Calculated properties

| Compound | Symmetry | System | Theory | Remark | Result | measured |
|---|---|---|---|---|---|---|
| SmMn6Si6 | P6/mmm | - | PBE | 4f levels left out | calculated gap between filled and empty bands at the mesh's k-points, which can be wider than the band gap (0 if under 0.1 eV) 0.00 eV | - |
| cubic lanthanum indate | - | - | SevenNet-0+D3(BJ) (machine-learned potential) | - | volume 14.3 Å³ per atom | LaInO3 (Pnma): volume 13.97 Å³/atom (295 K, diffraction) |
| HfZrNb2O8 | P2/m, No. 10 | - | BLYP | - | density of states within about 0.4 eV of the Fermi level 0.640 states/eV per atom | - |
| Ta3AlC2 | P63/mmc | +1% uniaxial strain along [0001] | rev-vdW-DF2 | - | density of states within about 0.4 eV of the Fermi level 0.191 states/eV per atom | - |
| Fe3GaO6 | R3, No. 146 | +1% biaxial strain parallel to (0001), zero out-of-plane strain | PBEsol | - | magnetic moment 0.50 μB per atom | - |
| ordered Sn0.5Ge0.5Pb2 | P3m1, No. 156 | - | PET-MAD-S 1.6 (machine-learned potential) | - | bulk modulus 38 GPa | - |
| ordered Hf0.25Zr0.75O2 | Pmm2, No. 25 | (100)-plane biaxial strain: +2% | HSE06@PBE | - | calculated smallest direct gap 6.215 eV | - |
| PdNiV | P4/nmm, No. 129 | - | PBEsol | - | density 9.015 g/cm³; mean distance to the nearest neighbour 2.453 Å; lattice constant a 3.359 Å; lattice constant c 7.054 Å; mean distance from the V site to its 9 nearest neighbours 2.505 Å | - |
| LaYSc2O6 | I-42m, No. 121 | (110)-plane biaxial strain: +0.5% | PBEsol | - | strain normal to the (110) plane -0.406 % | - |
| wurtzite gallium nitride | - | (11-20)-plane biaxial strain: +3.6% | PBEsol | - | volume 12.0 Å³ per atom | unstrained GaN (P63mc): volume 11.52 Å³/atom (diffraction) |
| ordered Mg0.75Hg0.25O | Cm, No. 8 | - | PBE | - | electron effective mass 0.29 electron masses | - |
| YAl3InN5 | Imm2, No. 44 | keeping the YSc3InN5 lattice | SCAN | doubtful | hole mass (harmonic mean over directions) 0.408 m_e | - |
| BiSbO4 | Cmmm | +1.6% biaxial strain in the (001) plane | PBEsol | - | hole mass (harmonic mean over directions) 0.695 m_e; energy relative to the unstrained cell 5.385 meV/atom; mean in-plane stress, positive in tension 3.985 GPa | - |
| TiNbN2 | Pmm2, No. 25 | keeping the TiWN2 lattice | PET-MAD-S 1.6 (machine-learned potential) | - | shear modulus (Hill average) 236.5 GPa; Young's modulus (Hill average) 563.5 GPa; Poisson's ratio (Hill average) 0.192; longitudinal speed of sound in a polycrystal 9.341 km/s; transverse speed of sound in a polycrystal 5.770 km/s; elastic Debye temperature 883.5 K | - |
| Nb2CS MAX phase | P63/mmc, No. 194 | - | MACE-MPA-0 (machine-learned potential) | - | volume 13.9 Å³ per atom | - |
| Cd2MgTe3 | I-4m2 | - | GLLB-SC | - | calculated smallest direct gap 2.268 eV | - |